First-principles data

With MN15-L, we obtain for ordered Sc<sub>0.25</sub>In<sub>0.25</sub>Ga<sub>0.5</sub>N (P2/m) (under uniaxial strain of +3% in the [001] direction, other dimensions fixed) a computed lowest direct band-gap energy E<sub>dir</sub> of 1.370 eV.
Calculations on Pb<sub>2</sub>CdSe<sub>2</sub>Te (P-3m1) with hybrid DFT (HSE06) yield a computed lowest direct band-gap energy E<sub>dir</sub> of 1.287 eV.
Calculations on Ag<sub>2</sub>ZnSiO<sub>4</sub> (Pc) (under uniaxial strain of +0.5% in the [001] direction) with hybrid DFT (HSE06) yield a computed lowest direct band-gap energy E<sub>dir</sub> of 2.306 eV, an elastic strain energy of 0.081 meV/atom and an axial stress under uniaxial loading (tensile positive) of 0.374 GPa.
With PBEsol+D3(BJ), we obtain for CaZn<sub>2</sub>P<sub>2</sub> (P-3m1) (biaxially strained by -3% in the (0001) plane) a computed lowest direct band-gap energy E<sub>dir</sub> of 1.231 eV.
Calculations on Al<sub>2</sub>SeSBr<sub>2</sub> (P-1) with HSE12+SOC yield a computed lowest direct band-gap energy E<sub>dir</sub> of 4.573 eV.
With EV93, we obtain for In<sub>6</sub>WO<sub>12</sub> (R-3) (under uniaxial strain of -3.6% in the [0001] direction) a computed lowest direct band-gap energy E<sub>dir</sub> of 2.771 eV.
With vdW-DF-C09, we obtain for tetragonal rutile SnO<sub>2</sub> (+1.5% biaxial (100) strain at constant perpendicular cell length) (remark: doubtful: the gap is so narrow that the bands may be crossed or inverted) a computed lowest direct band-gap energy E<sub>dir</sub> of 0.100 eV. Experiment gives unstrained SnO2 (rutile, P42/mnm) a band gap of 3.8 eV (powder, UV-vis-NIR diffuse reflectance).
Calculations on ordered Cs<sub>0.5</sub>K<sub>0.5</sub>CaAs (P4mm) (lattice fixed to that of CsKCa<sub>2</sub>P<sub>2</sub>) with hybrid DFT (HSE06) yield a computed lowest direct band-gap energy E<sub>dir</sub> of 2.322 eV.
With DFT (PBEsol), we obtain for wurtzite MgTe a computed lowest direct band-gap energy E<sub>dir</sub> of 2.386 eV. In the lab, it shows a band gap of 3.49 eV (β, wurtzite, direct).
Calculations on Pb<sub>7</sub>STe<sub>6</sub> (R-3m) with hybrid DFT (HSE06) yield a computed lowest direct band-gap energy E<sub>dir</sub> of 1.061 eV.
With hybrid DFT (HSE06), we obtain for Ba<sub>3</sub>Sc<sub>2</sub>S<sub>6</sub> (I4/mmm) a computed lowest direct band-gap energy E<sub>dir</sub> of 1.981 eV.
With hybrid DFT (HSE06), we obtain for AlBN2 (Pmc21) (-2.4% biaxial strain in the (100) plane) a computed lowest direct band-gap energy E<sub>dir</sub> of 6.026 eV.
Calculations on Ba<sub>2</sub>TlNbO<sub>6</sub> (I4/m) with DFT (PBEsol) yield a computed lowest direct band-gap energy E<sub>dir</sub> of 2.289 eV.
With HISS, we obtain for CaSiN<sub>2</sub> (I-42d) (under 15 GPa pressure) a computed lowest direct band-gap energy E<sub>dir</sub> of 6.392 eV. Experimentally, CaSiN2 (orthorhombic, Pbca) at ambient pressure has an optical gap of 4.16 eV (approximate value, diffuse reflection spectrum).
Calculations on ordered Cs<sub>1.5</sub>Rb<sub>0.5</sub>Te (P-4m2) with DFT (LDA) yield a computed lowest direct band-gap energy E<sub>dir</sub> of 1.738 eV.
Calculations on MgNbVO<sub>2</sub>F<sub>8</sub> (Cm) with vdW-DF yield a computed lowest direct band-gap energy E<sub>dir</sub> of 2.556 eV.